Calculated properties

- Sb$_2$Se$_3$ (Pnma), two-dimensional crystal, 2L: PBE+rVV10L ionisation energy 4.99 eV; vs lab value: Sb2Se3 (orthorhombic, Pbnm setting, Pnma): ionisation energy = 5.13 eV ((100) face, XPS valence band edge and secondary electron cut-off)
- CuPt-ordered In$_{0.5}$Ga$_{0.5}$As, (11-20) surface plane, 6.3 Å thick film: LDA ionisation energy 5.16 eV
- CdCl2 (R-3m), sheet, 1 layer: PBEsol+D3(BJ) ionisation energy 7.88 eV
- Br$_3$I$_3$Na$_2$Re, two-dimensional crystal: PBE ionisation energy 6.06 eV
- ordered Ga$_{0.5}$Al$_{0.5}$N (P3m1), (11-20) surface plane, 4.7 Å thick film: LDA ionisation energy 5.75 eV
- AlBN$_2$ (P3m1), (11-20) surface plane, 5.7 Å thick film: PBE ionisation energy 5.14 eV
- HgSeTe$_2$Zn$_2$ (P3m1), (11-20) surface plane, 8.6 Å thick film: PW91 ionisation energy 5.23 eV
- Bi$_2$Te$_3$ (R-3m), two-dimensional crystal, 2L: HSE06@PBE ionisation energy 5.08 eV; vs lab value: Bi2Te3 (R-3m): ionisation energy = 5.3 eV (photoemission threshold)
- As$_2$Ga$_3$P (I-4m2), (100) surface plane, 4.0 Å thick film: r2SCAN+rVV10 ionisation energy 5.46 eV
- ordered Sn$_{0.5}$Ge$_{0.5}$Se (Pmc2$_1$), two-dimensional crystal, 3L: LDA (remark: doubtful) ionisation energy 4.06 eV
- β-N$_4$Si$_3$, (0001) surface plane, 5.9 Å thick film: PBEsol ionisation energy 6.18 eV
- θ-Al$_2$O$_3$ (C2/m), (100) surface plane, 11.5 Å thick film: PBEsol ionisation energy 6.97 eV
- Sb2S3 (R-3m), sheet, 2 layers: HSEsol ionisation energy 6.05 eV
- CdPbSeTe (P3m1), (11-20) surface plane, 4.6 Å thick film: PBEsol ionisation energy 5.21 eV
- trigonal Te, (0001) surface plane, 6.0 Å thick film: PBEsol ionisation energy 5.39 eV; vs lab value: Te (P3121): ionisation energy = 4.9 eV (photoemission threshold)
- stishovite (O$_2$Si) (P4$_2$/mnm), (100) surface plane, 8.4 Å thick film: PBEsol ionisation energy 8.66 eV; vs lab value: O2Si (amorphous): ionisation energy = 9.4 eV
- Cl$_2$CuLi (P3m1), (11-20) surface plane, 5.8 Å thick film: PBEsol+D3(BJ) ionisation energy 4.73 eV
- BiITe (P6$_3$mc), two-dimensional crystal, 4L: PBE+D3(BJ) (remark: doubtful) ionisation energy 4.22 eV
- SnSiO4 (P-421m), (100) surface, 6.8 Å film: LDA ionisation energy 7.87 eV
- AgInS2 (Pna21), (110) surface, 10.6 Å film: LDA ionisation energy 5.94 eV
- GaTeCl (Pnnm), sheet, 2 layers: PBE0@PBE ionisation energy 7.33 eV
- ordered Sn$_{0.75}$Ge$_{0.25}$Se, two-dimensional crystal: revPBE (remark: doubtful) ionisation energy 4.72 eV
- MoSSe, two-dimensional crystal: PBEsol (remark: doubtful) ionisation energy 5.34 eV
- CdCl$_6$Ti, two-dimensional crystal: AM05 ionisation energy 7.73 eV